Simulation summary

| compound | space group | system | functional | remark | calculated band-gap energy [eV] | experiment |
|---|---|---|---|---|---|---|
| NiAs-type MgTe | P6_3/mmc, no. 194 | under biaxial strain of +3% in the (11-20) plane | HSE06 | - | 1.33 | unstrained MgTe (phase not stated): band gap 3.6 eV |
| Al2BP3 | P3m1, no. 156 | - | DD-PBE0 | - | 1.66 | - |
| LiZrNO | Pmmn, no. 59 | - | TPSSh | - | 2.57 | - |
| Ca3MgPSbI2 | Pm | - | r2SCAN | - | 1.05 | - |
| Sc2HfAlN | P4/mmm, no. 123 | cell parameters taken from Sc2TiAlN | HSE06 | - | 0.00 | - |
| In2Ga3As4Sb | R3m | -1% biaxial strain in the (0001) plane | HSE06 | - | 0.00 | - |
| ScZrN | P3m1 | - | HSE06 | - | 0.00 | - |
| Mg2ScAl | P4/mmm, no. 123 | - | r2SCAN | - | 0.00 | - |
| Zn3CdO2S2 | C2 | - | HSE06 | - | 2.17 | - |
| TiOs2Sn | Fm-3m, no. 225 | cell parameters taken from TiOs2Ge | HSE06 | doubtful | 0.51 | - |
| Rb5AgO2Te | P4/mmm, no. 123 | - | DD-r2SCANH | - | 3.68 | - |
| B19 TiPt | Pmma, no. 51 | - | r2SCAN | - | 0.00 | - |
| ZnIn2SnO6 | R3, no. 146 | -2.4% [0001] uniaxial strain | HSE06 | - | 2.98 | - |
| Li2SrSiS4 | I-42m, no. 121 | - | optB86b-vdW | - | 2.71 | band gap 3.94 eV (powder, 295 K, diffuse reflectance) |
| ZrGa2Al3 | P-4m2, no. 115 | - | HSE06 | - | 0.00 | - |
| Sc2PtO2 | I4/mmm, no. 139 | - | HSE06 | - | 0.00 | - |
| Ti3S5O | P31m | - | HSEsol | - | 1.17 | - |
| ordered Mg0.5Zn0.5S | Cm, no. 8 | - | HSE06 | - | 3.82 | - |
| orthorhombic Ti3Sn | - | - | HSE03 | - | 0.00 | - |
| ZrS2 | R-3m, no. 166 | - | r2SCANh | - | 1.64 | ZrS2 (P-3m1): band gap 1.7 eV |
| MgScRh4 | F-43m, no. 216 | - | HSE06 | - | 0.00 | - |
| ordered Cd0.25Zn0.75Te | R3m, no. 160 | - | RS-DDH | - | 1.75 | - |
| Ca2Pd3Ga | R-3m | - | revTPSS | - | 0.00 | - |
| ordered Ba0.5Sr0.5SO4 | R-3, no. 148 | - | PBEsol0+SOC | - | 8.67 | - |
| LaLuAg2Cu2Zn6 | Imm2, no. 44 | under biaxial strain of +0.8% in the (010) plane | SOGGA11 | - | 0.00 | - |
| MnCo3Ga4 | P4/mmm, no. 123 | +3% [001] uniaxial strain | HISS | - | 0.00 | - |
| Ni2Al | Cmc2_1, no. 36 | under 10 GPa | HISS | - | 0.00 | - |
| Ba2BiSbO6 | R-3 | +2% biaxial strain in the (0001) plane, other dimensions held | DD-RSH-CAM | - | 3.56 | - |
| CaAuSb | P6_3mc, no. 186 | - | HSE06 | - | 0.00 | - |
| AgGePSe | R3m, no. 160 | - | HSE06 | - | 0.00 | - |
| CaZn3Au4 | P4/mmm, no. 123 | - | HISS+SOC | - | 0.00 | - |
| 1:2 ordered perovskite Ba3MgTa2O9 | - | - | r2SCAN | - | 3.89 | - |